Computed values

Crystal & Symmetry & Case & Theory & Remark & Result & experiment \\
\hline
boron nitride & - & sheet, uniaxially strained by -1.2% along a shortest lattice vector & DFT (LDA) & - & conduction band minimum below the vacuum level 1.4 eV & - \\
Be₂S₃Se₂Zn₃ & R3m & -2.25% biaxial strain parallel to (0001) & AM05 & - & V/N 18 A^3/atom & - \\
Li2TaNbO6 & C2/m & +2.4% uniaxial strain along [100] & DFT-PBEsol & - & E(ε) − E(0) 3.154 meV atom⁻¹; σ (uniaxial, tension positive) 3.843 GPa & - \\
MoS₃Se₃W₂ & - & sheet & GFN1-xTB (tight binding) & - & directionally averaged hole effective mass (harmonic mean) 0.891 m0 & - \\
O₆PbSrTiZr & F4̄3m & lattice parameters set to BaSrTiZrO₆ values & DFT-PBEsol & without LO-TO splitting & highest-frequency Γ mode without LO–TO splitting 805 cm^-1 & - \\
Al₂LuO₆Sc & I4̄2m & - & DFT (r2SCAN) & - & V/N 10 A^3/atom & - \\
CO₄Sn & R3̄m & - & DFT (r2SCAN) & - & V/N 18 A^3/atom & - \\
gold & - & - & DFT-PBE & - & V/N 18 A^3/atom & volume = 16.96 Å³/atom (diffraction) \\
FeNNa & P6₃mc & +1% biaxial strain parallel to (101̄0) & PET-OMat-S+D3(BJ) (machine-learned potential) & - & frequency of the lowest Γ-point optical mode (negative values denote imaginary frequencies) 51.49 cm^-1 & - \\
Cd₅HgSe₈Zn₂ & P3m1 & -2% [0001] uniaxial strain & Stillinger-Weber (force field) & - & V/N 26 A^3/atom & - \\
La₃Sn₄ & Cmcm & - & DFT-PBE & - & longest La bond length in the first coordination shell 3.582 Å & - \\
CuPt-ordered AsGa₂P & - & (112̄0) plane strained biaxially by +1.5%, remaining dimensions unchanged & DFT-PBEsol & - & frequency of the lowest Γ-point optical mode (negative values denote imaginary frequencies) 69.72 cm^-1 & - \\
BGaN₃Sc & Cm & - & MACE-MPA-0 (machine-learned potential) & - & V/N 10 A^3/atom & - \\
AlInN₅Sc₃ & R3m & - & DFT-PBE & - & V/N 11 A^3/atom & - \\
fct CoPt & - & under 4.5 GPa & DFT-PBE & - & density of electronic states g(E) within roughly 0.2 eV on either side of the Fermi level 1.047 states/eV per atom; average Fermi velocity 4.008 10⁵ m/s; spin polarization ratio near the Fermi energy -61.14 %; largest local spin magnetic moment μ_spin 1.823 Bohr magnetons & CoPt (P4/mmm): ordered moment = 1.7 μB (for Co, on a powder) \\
trigonal tellurium & - & (0001) plane strained biaxially by +2%, remaining dimensions unchanged & DFT-PBEsol & - & frequency of the lowest Γ-point optical mode (negative values denote imaginary frequencies) 81.14 cm^-1 & - \\